PBEsol gives ordered Sn0.75Ge0.25O2 (C2/m) (+4.5% biaxial strain in the (010) plane) a cell parameter a of 9.731 Å, a b lattice parameter of 6.118 Å, a c of 4.923 Å, a crystallographic density D_x of 6.309 g/cc, an average nearest-neighbor distance of 1.993 Å and a min. Sn–1NN distance of 2.037 Å. PBEsol predicts that InAlO3 (R3c) (+0.75% biaxial strain in the (0001) plane) has a lattice strain perpendicular to the (0001) planes of -0.544 %. r2SCAN predicts that Ga3As2Sb (P3m1) (remark: without LO-TO splitting) has a highest optical phonon frequency at Γ of 259 cm-1. LDA gives L12 ScGa3 a volume of 16 Å^3/atom. When it is measured, the volume is 17.17 Å³/atom (diffraction). PBE gives BST50 (BaSrTi2O6) (Pmm2) a cell parameter a of 3.955 Å, a b lattice parameter of 7.909 Å, a c of 4.095 Å, a crystallographic density D_x of 5.401 g/cc and an average nearest-neighbor distance of 2.072 Å. PET-MAD-S 1.6 (machine-learned potential) predicts that In2Ga2N3As (Pmm2) has a K_0 of 122 GPa. PET-OMAD-S (machine-learned potential) predicts that Nb4AsP3 (Fdd2) has a volume of 16 Å^3/atom. PBEsol gives TaZrMo4 (F-43m) (at 10 GPa) a cell parameter a of 7.348 Å, a crystallographic density D_x of 10.98 g/cc, an average nearest-neighbor distance of 2.745 Å and a Ta-site bond length averaged over the 16 nearest neighbours of 3.080 Å. PBEsol gives KBiTi2O6 (Pmm2) (remark: doubtful) a c of 4.237 Å. MACE-MPA-0 (machine-learned potential) gives SrHfZn2Sb4 (P4mm) (at 2 GPa) a volume of 24 Å^3/atom. MACE-MPA-0 (machine-learned potential) predicts that ZrV2N3 (I4/mmm) (remark: doubtful: the cell is unstable against strain in DFT) has a K_0 of 212 GPa. r2SCAN predicts that an atomically thin sheet of bismuth sulfide (Bi2S3) (+1% biaxial strain in its plane) has a VBM depth below vacuum of 6.2 eV. HSE06 gives PZT 50/50 (Pb2ZrTiO6) (P4mm) (-1% biaxial strain in the (001) plane) a calculated smallest direct gap of 3.598 eV. PBE gives BaZrPb2S7 (Imma) a density of states N(E) averaged over approximately E_F ± 0.4 eV of 0.320 states/eV per atom. PW91 gives spinel Sc2MnS4 (+0.8% uniaxial strain along [001]) a net spin moment of 0.7 μB/atom. PBEsol gives Li4ScNbN4 (P2/m) (-3% uniaxial strain along [100], other dimensions held) a CBM effective mass of 0.61 m_0.